- wurtzite magnesium telluride: r²SCAN (remark: without LO-TO splitting) highest optical phonon frequency at Γ 266 cm-1
- ordered In₀.₇₅Ga₀.₂₅Se (space group R3m), -1.6% axial strain in the [112̄0] direction: r2SCAN+D3(BJ) lowest q = 0 optical phonon frequency ν_opt (minus sign if imaginary) 16.38 cm-1
- Sc₂AlN₃ (space group Immm): GGA-PBEsol (remark: without LO-TO splitting) highest optical phonon frequency at Γ 624 cm-1
- Cd2MnICl5 (space group Cm): optB86b-vdW largest local magnetic moment (spin contribution) 4.417 μB
- LiZnBO₃ (space group P1̄): optPBE-vdW (remark: doubtful: it includes the strain energy of another functional's geometry) E_form -2.3 eV atom⁻¹
- LaPd2As2 (space group Fmmm): HSE atomic volume 19 A^3/atom
- InGeTe2 (space group R-3m), -1.5% biaxial strain in the (0001) plane: r²SCAN (remark: without LO-TO splitting) highest optical phonon frequency at Γ 149 cm-1
- Cd₆TeSe₅ (space group Cm): GGA-PBEsol speed of sound (shear waves, polycrystal) 1.613 km s⁻¹, elastic Debye temperature θ_D 175.9 K
- Rb₄ZnSb₂ (space group R3̄m): GGA-PBEsol bulk modulus B 12 GPa
- HfTi2C2N (space group P3m1): DFT-LDA density of states within about 0.2 eV of the Fermi energy 0.217 states/eV per atom
- Ta2V3Fe (space group R-3m): BEEF-vdW atomic volume 15 A^3/atom
- TaW2Ti (space group Imm2): GGA-PBEsol lowest q = 0 optical phonon frequency ν_opt (minus sign if imaginary) 130.4 cm-1
- orthorhombic LaInO3 (space group Pnma), -2.25% uniaxial strain along [100]: PET-MAD-S 1.6 (machine-learned potential) atomic volume 14 A^3/atom [experiment: unstrained LaInO3 (Pnma): volume 13.97 Å³/atom (295 K, diffraction)]
- Sr₂ThCu₂S₅ (space group C2/m): GGA-PBEsol hole eff. mass (directional harmonic avg.) 0.639 mₑ, Hill shear modulus 28.55 GPa, Young's modulus (Voigt–Reuss–Hill average) 72.86 GPa, Poisson's ratio ν_H in the Hill approximation 0.276, speed of sound (longitudinal, polycrystalline) 4.143 km s⁻¹
- Ga₂Al₄N₃As₃ (space group Pmm2): GGA-PBEsol E_form -0.5 eV atom⁻¹
- NaSr2LaS4 (space group P2/m): GGA-PBEsol E_form -2.0 eV atom⁻¹
- AuC₂N₃ (space group Cmcm): MS1 electron effective mass 0.26 mₑ
- HfTi2C (space group Cmmm): MACE-MPA-0 (machine-learned potential) atomic volume 16 A^3/atom
- Ag2Ga2S3Te (space group C2), -3% biaxial strain in the (001) plane: DFT-LDA computed minimum vertical band gap 0.828 eV
- SbAs₅P₆ (space group P31m): r2SCAN+D3(BJ) atomic volume 24 A^3/atom
- Ti3Al5 (space group Pmmm): HSE atomic volume 16 A^3/atom
- Co₂Ga₂Ge (space group P3̄m1): HSE bulk modulus B 169 GPa
- RbCl (rubidium chloride) (space group P6₃/mmc): r²SCAN atomic volume 36 A^3/atom [experiment: RbCl (Fm-3m): volume 35.63 Å³/atom (diffraction)]
- CuGaS2 (space group R-3m): HSE E_form -0.5 eV atom⁻¹